Calculated properties

| crystal | symmetry | method | V/N [A^3/atom] | measured |
|---|---|---|---|---|
| Al3H3N4 | P2_1 | r²SCAN | 9 | - |
| B3SSe2 | C2/m | HSE06 | 18 | - |
| MgHf4MoN6 | C2/m | r²SCAN | 11 | - |
| Mn2Cr(BO3)3 | C2/c | HSE06 | 9 | - |
| WIr | P4/mmm | r²SCAN | 15 | WIr (Pmma): volume = 14.78 Å³/atom (diffraction) |
| KHf2Se4 | Pnma | r2SCAN+rVV10 | 24 | - |
| ilmenite cadmium metastannate | R-3 | r²SCAN | 13 | - |
| HfO7Sb2 | C2/c | r²SCAN | 12 | - |